DFT results

crystal	space group	case	method	remark	result	experiment
LaIrSi3	I4mm, #107	-	AM05	-	density of states within about 0.2 eV of the Fermi level 0.322 states/eV per atom	-
Mn2Fe3PdNi4	P4mm, #99	-	LDA	-	calculated band gap 0.00 eV	-
thortveitite-type In2Si2O7	-	at 6 GPa	PBEsol	-	calculated band gap 3.11 eV	-
ordered Hf0.25Zr0.75Se2	P-43m, #215	-	r2SCAN	-	density 6.271 g/cm³; mean distance to the nearest neighbour 2.668 Å; lattice constant a 6.596 Å; mean distance from the Se site to its 10 nearest neighbours 3.161 Å	-
PbCd5Se6	P3m1, #156	+2.4% (0001) biaxial strain	HSE06@PBE	-	calculated band gap 1.13 eV	-
ordered Cd2P3I0.5Cl0.5	C2, #5	-0.8% (010) biaxial strain	r2SCAN	-	longest distance from P to its first shell of neighbours 2.193 Å; strain normal to the (010) plane 0.712 %	-
SrGeTi2O6	P4mm, #99	-	PBEsol	doubtful	mean electron effective mass 0.98 m_e	-
tetragonal GeO2	-	uniaxially strained by -1% along [001]	PBEsol	-	calculated smallest direct gap 1.706 eV	unstrained GeO2 (rutile, P42/mnm): band gap = 4.68 eV (10 K, optical absorption)
ordered Ge0.5Si2.5N4	I-4, #82	-	GFN1-xTB (tight binding)	doubtful	hole mass (harmonic mean over directions) 2.352 m_e	-
MgZnSc4O8	F-43m	-	rev-vdW-DF2	-	hole mass (harmonic mean over directions) 1.070 m_e	-
CsNaCl2	Cmcm	-	PET-OMat-S (machine-learned potential)	-	shear modulus (Hill average) 6.28 GPa; Young's modulus (Hill average) 16.57 GPa; Poisson's ratio (Hill average) 0.318; longitudinal speed of sound in a polycrystal 2.848 km/s; transverse speed of sound in a polycrystal 1.470 km/s; elastic Debye temperature 153.8 K	-
TaWMo2N4	Pmm2, #25	-	PBEsol	-	density of states within about 0.2 eV of the Fermi level 0.458 states/eV per atom	-
Au3Mg	Pm-3m	-	LDA	-	elastic constant C44 51.30 GPa; Poisson's ratio (Hill average) 0.395; longitudinal speed of sound in a polycrystal 3.500 km/s; transverse speed of sound in a polycrystal 1.460 km/s; elastic Debye temperature 192.7 K	-
CrCoCl3Br3	R3	-	rev-vdW-DF2	doubtful	hole mass (harmonic mean over directions) 3.255 m_e	-
MnNiP2S6	C2, #5	-	PBEsol	-	largest spin moment on one atom 3.962 μB	-
ordered Cd0.5Hg0.5S0.25Te0.75	Pm, #6	-	PW91	without LO-TO splitting	highest zone-center phonon frequency 248 cm-1	-
Se2MoO9	Cmmm, #65	at 9 GPa	PBEsol	-	lattice constant a 6.735 Å; lattice constant b 12.12 Å; lattice constant c 3.621 Å; density 4.469 g/cm³; mean distance to the nearest neighbour 1.782 Å	-
MnPtGa	P63/mmc, #194	-2.4% (0001) biaxial strain	LDA	-	strain normal to the (0001) plane 1.960 %	-
GaSc5N6	P-6m2, #187	uniaxially strained by +3% along [0001]	PBEsol	-	hole mass (harmonic mean over directions) 0.279 m_e; energy relative to the unstrained cell 9.076 meV/atom; uniaxial stress, positive in tension 7.302 GPa	-
fcc Ir	Fm-3m, #225	-	PBE	-	density of states within about 0.2 eV of the Fermi level 0.939 states/eV per atom; mean Fermi velocity 7.757 10⁵ m/s; shear modulus (Hill average) 223.4 GPa; Young's modulus (Hill average) 552.6 GPa; elastic constant C11 587.0 GPa; elastic constant C12 231.6 GPa	shear modulus = 210 GPa (fcc, 298 K, annealed), Young's modulus = 527 GPa (dynamic), C11 = 599.47 GPa (single crystal, 298 K), C12 = 249 GPa (fcc)
InTe	Fm-3m, #225	-3.6% (001) biaxial strain	PET-OMat-S (machine-learned potential)	without LO-TO splitting	highest zone-center phonon frequency 109 cm-1	-
NiCl2	Fm-3m	at 3 GPa	rev-vdW-DF2	-	net magnetic moment 0.67 μB/atom	-
Hf3SnTe8	P-3m1, #164	-	PBE+D3(BJ)	-	density 7.899 g/cm³; mean distance to the nearest neighbour 2.891 Å; lattice constant a 3.942 Å; lattice constant c 26.16 Å; mean distance from the Te site to its 3 nearest neighbours 2.891 Å	-
Mn3Zn2In	P4/mmm	-	PET-OMat-S (machine-learned potential)	without LO-TO splitting	highest zone-center phonon frequency 225 cm-1	-
In2AlAs3	I-4m2, #119	-	PBE	without LO-TO splitting	highest zone-center phonon frequency 333 cm-1	-
RbAgO	I4/mmm, #139	-1.5% (001) biaxial strain	r2SCAN	-	volume 23.8 Å³/atom	unstrained RbAgO (I4/mmm): volume = 23.74 Å³/atom (diffraction)
HfTe2	P-3m1	-	WC	-	density of states within about 0.2 eV of the Fermi level 0.306 states/eV per atom; mean Fermi velocity 5.227 10⁵ m/s	-
AgCuAl	R3m	on the lattice of AgCuIn	PBE	doubtful	density of states within about 0.2 eV of the Fermi level 0.335 states/eV per atom	-
Mn3Al	I4/mmm, #139	+1% (001) biaxial strain	PBE	-	calculated band gap 0.00 eV	-
fcc Fe	Fm-3m, #225	-	PBE	not the ground state	density of states within about 0.2 eV of the Fermi level 1.484 states/eV per atom; mean Fermi velocity 3.761 10⁵ m/s; spin polarisation near the Fermi level 12.25 %; largest spin moment on one atom 1.000 μB	ordered moment = 0.7 μB (γ, for Fe, neutron diffraction)
Ba2AlTaO6	P4/mmm, #123	(001) plane strained biaxially by +2%, remaining dimensions unchanged	r2SCAN	-	calculated smallest direct gap 1.642 eV	-
VS2	P42/mnm, #136	-	PBEsol	-	volume 16.7 Å³/atom	-